Calculated properties

Within PBEsol, LaB3O6 (C2/c) (-1.2% biaxial strain in the (001) plane) is found to have a strain energy per atom of 1.950 meV/atom and a ⟨σ∥⟩ (tension positive) of -2.283 GPa.
W3MoSe6Te2 (P3m1) (-1.5% equibiaxial strain in (0001)) was studied in rev-vdW-DF2, where its directional harmonic mean hole mass ⟨1/mh*⟩⁻¹ equals 1.150 m₀.
Within PBE+U, CaCrSi2O7 (Cmcm) is found to have a net magnetic moment μ of 0.18 μ_B/atom.
FeSn2 (Fmmm) (+1% [001] uniaxial strain) was studied in SevenNet-0 (machine-learned potential), where its volume per atom equals 18.7 Å3/atom. As measured, unstrained FeSn2 (I4/mcm) has a volume of 18.92 Å³/atom (295 K, diffraction).
Within PBE0, InAlAsSb (R3m) (-2.4% equibiaxial strain in (0001)) is found to have a computed smallest direct gap of 1.195 eV.
Within vdW-DF-C09, SrAuAs (P63/mmc) (-1.5% biaxial strain in the (10-10) plane) is found to have a volume per atom of 23.9 Å3/atom.
Ba2ZrSnO6 (P4/mmm) was studied in PBEsol, where its unit-cell parameter a equals 4.166 angstrom, its unit cell dimension c equals 8.260 angstrom, its ρ equals 6.726 g cm⁻³, its mean nearest-neighbor separation equals 2.238 angstrom, its d_min(Zr–first shell) equals 2.083 angstrom and its distance from zirconium to the furthest atom in its first coordination sphere equals 2.083 angstrom.
W4GaSe8 (F-43m) (with the lattice vectors of W4GaS8) was studied in LDA (remark: doubtful: the average over energy may be far from the value at the Fermi level itself, and can even change the other way), where its DOS within ~0.4 eV of EF equals 0.372 states/eV per atom.